Calculated properties

When trigonal C4GePb5 (P3m1) (at 1 GPa) is calculated with r²SCAN, the atomic volume is 21 Å³/atom.
We ran rigid-ion Morse (force field) on trigonal ordered Sn0.25Si0.75O2 (P3) (+1.5% biaxial strain in the (0001) plane) and found that its strain energy is 3.391 meV atom⁻¹ and its half-trace of the in-plane stress tensor (compression negative) is 1.906 GPa.
We ran PET-OMat-S (machine-learned potential) on hexagonal BSi2Ta6 (P-62m) and found that its bulk modulus is 210 GPa.
When rhombohedral intermetallic Ru3Co3Ni (R3m) is calculated with GGA-PBEsol, the electronic density of states near the Fermi level (within about 0.2 eV) is 1.430 states/eV per atom, the degree of spin polarisation around EF is -23.01 % and the largest local magnetic moment (spin contribution) is 1.432 Bohr magnetons.
We ran DFT-LDA on tetragonal silicon disulfide (I-42d) (+1.5% biaxial strain in the (001) plane, other dimensions held) (remark: without LO-TO splitting) and found that its ω_max(Γ) is 540 cm⁻¹. When unstrained SiS2 (bulk chain structure of edge-sharing tetrahedra, Ibam) is measured, the highest zone-centre phonon is 630 cm⁻¹ (Raman).
We ran GGA-PBEsol on orthorhombic hafnium tin sulfide (HfSnS4) (Cmmm) (+0.75% biaxial strain in the (001) plane) and found that its electronic density of states near the Fermi level (within about 0.2 eV) is 0.066 states/eV per atom, its strain energy is 0.887 meV atom⁻¹ and its half-trace of the in-plane stress tensor (compression negative) is 0.927 GPa.
When orthorhombic ordered SnCdSe1.5Te0.5 (Pmmm) (+0.75% biaxial strain in the (001) plane) is calculated with DFT-LDA, the electronic density of states near the Fermi level (within about 0.2 eV) is 0.193 states/eV per atom.
We ran r²SCAN on tetragonal ordered Cd0.5Zn0.5Se (P-4m2) and found that its hole effective mass (harmonic mean over directions) is 0.255 m₀.
When hexagonal titanium palladium germanide (TiPdGe) (P-62m) (-1% biaxial strain in the (0001) plane) is calculated with GGA-PBEsol, the calculated band gap is 0.0 eV.
When 4H-germanium (P6_3/mmc) (+1.5% biaxial strain in the (0001) plane) is calculated with GGA-PBE, the unit cell dimension a is 4.137 Å, the c is 13.27 Å, the D_calc is 4.907 g/cc, the average nearest-neighbor distance is 2.507 Å, the minimum first-shell distance around Ge is 2.494 Å and the distance from Ge to its farthest first-shell neighbor is 2.522 Å. When unstrained Ge (4-layer polytype, P63/mmc) is measured, a = 3.99, c = 13.107 Å (powder X-ray diffraction refinement). When unstrained Ge (diamond type, Fd-3m) is measured, the density is 5.35 g/cm³.
When Ta2O4S (C2/m) (at 6 GPa) is calculated with GGA-PBEsol, the unit cell dimension a is 8.361 Å, the lattice parameter b is 7.368 Å, the c is 5.750 Å, the D_calc is 5.458 g/cc and the average nearest-neighbor distance is 1.943 Å.
We ran PBE0@PBE on InGaAl2Se6 (R3) (remark: doubtful: the step to a band edge, which was taken from another method's bands, may not hold here) and found that its calculated lowest direct band-gap energy E_dir is 1.773 eV.
When rutile germania (at 5 GPa) is calculated with GW (G0W0@PBE), the calculated lowest direct band-gap energy E_dir is 3.617 eV. Experimentally, GeO2 (rutile, P42/mnm) at ambient pressure has a band gap of 4.68 eV (10 K, optical absorption).
When cubic CSi7 (P-43m) (+1.6% biaxial strain in the (111) plane, other dimensions held) is calculated with GFN1-xTB (tight binding), the calculated band gap is 0.0 eV.
When cubic niobium dioxide (NbO2) (Pa-3) is calculated with DFT-LDA, the atomic volume is 10 Å³/atom. When NbO2 (I41/a) is measured, the volume is 11.71 Å³/atom (diffraction).
We ran PBE+SOC on hexagonal diamond Si (P63/mmc) and found that its calculated lowest direct band-gap energy E_dir is 1.021 eV. Measurements on Si (Fd-3m) find a smallest direct gap of 3.4 eV (298 K, at Γ).